With TM, we obtain for α-V2O5 (space group Pmmn) a calculated widest band gap in the vicinity of the Fermi level of 1.979 eV and a calculated gap between the highest occupied and lowest unoccupied levels of 1.979 eV. Experimentally, it has an optical gap of 2.08 eV (orthorhombic Pmmn, powder, 300 K, UV-vis diffuse reflectance).

Calculations on a neutral Ga-on-As antisite in GaAlPAs (space group Pmm2) (32-atom cell) with LDA yield a largest atomic spin magnetic moment of 0.010 Bohr magnetons.

Calculations on the neutral point defect v<sub>N</sub> (next to 3 Si) in tetragonal GeSi<sub>5</sub>N<sub>8</sub> (space group I-4) (calculated in a cell of 28 atoms) with DD-r2SCANH (remark: doubtful) yield a calculated widest band gap in the vicinity of the Fermi level of 2.033 eV.

Calculations on a two-dimensional (2D) nanosheet of MnC₂O₆ (space group R3̄, rhombohedral) (4 layers) with r2SCAN+rVV10 (remark: doubtful: the result may have an error that comes from the set-up or the analysis) yield an electron effective mass of 5.47 mₑ.

Calculations on monoclinic BiSb<sub>3</sub>As<sub>4</sub>Se<sub>4</sub> (space group Cm) with r2SCAN+D3(BJ) yield a calculated band-gap energy of 0.00 eV.

Calculations on monoclinic SnZrSr<sub>2</sub>O<sub>6</sub> (space group P2<sub>1</sub>/c) with r²SCAN yield an electron effective mass of 0.58 mₑ.

Calculations on the (111) surface of Nb (space group Fd-3m) (11.0 Å film) with GGA-PBEsol yield a γ<sub>surf</sub> of 2.61 J/m2. In experiments on Nb (Im-3m), the mean surface energy is 2.1 J/m² (high temperature, near melting point).

With GGA-PBEsol, we obtain for the point defect Sn<sub>Ga</sub> (site 2 of 2) in D022 Ga<sub>3</sub>Hf (space group I4/mmm) (on 1 of 27 sublattice sites) a substitution energy E<sub>sub</sub> of 0.25 eV.

With r2SCAN+rVV10, we obtain for a (10-10)-oriented hexagonal CuFe<sub>3</sub>Sc<sub>2</sub> surface (space group P6<sub>3</sub>/mmc) (d<sub>slab</sub> = 4.2 Å) a net magnetization of 1.13 μB per atom.

Calculations on the neutral point defect v<sub>Si</sub> in rhombohedral Al<sub>3</sub>Co<sub>3</sub>Si (space group R-3m) (relative to the pure elements, supercell of 28 atoms) with r²SCAN yield a ΔE<sub>f</sub> of 2.89 eV.

With r2SCAN+SOC, we obtain for a (110)-oriented cubic SnInAu surface (space group F-43m) (d<sub>slab</sub> = 7.0 Å) an average DOS within approximately ±0.2 eV of the Fermi level of 0.576 states/eV per atom.

Calculations on a (10-10)-oriented hexagonal AuYO<sub>2</sub> surface (space group P6<sub>3</sub>/mmc) (d<sub>slab</sub> = 6.1 Å) with HSE06@PBE yield a VBM depth below vacuum of 6.14 eV.

With r²SCAN, we obtain for IrGaO4 (space group I41md) an a of 6.334 Å, a unit-cell parameter c of 6.143 Å, a mass density of 8.783 g/cm^3, a nearest-neighbor distance averaged over all atoms of 1.926 Å and a mean nearest-neighbour (NN) distance of gallium for a coordination number of 6 of 1.965 Å.

With GGA-PBEsol, we obtain for the point defect Ta<sub>Sr</sub> in tetragonal HfSrO<sub>3</sub> (space group I4/mcm) (on 1 of 8 sublattice sites) a substitution energy E<sub>sub</sub> of 7.34 eV.

With r2SCAN+SOC, we obtain for ZrUS2Se2 (space group Pmn21) a net magnetization of 0.32 μB per atom.

With BLYP, we obtain for Al substituting for C in K2MgC2O6 (space group R-3m) (1 in 8) (remark: doubtful: the moment doesn't fit the electron count, so bands are partly filled on this k-mesh) a total spin magnetic moment of the cell of 0.663 Bohr magnetons and a largest atomic spin magnetic moment of 0.107 Bohr magnetons.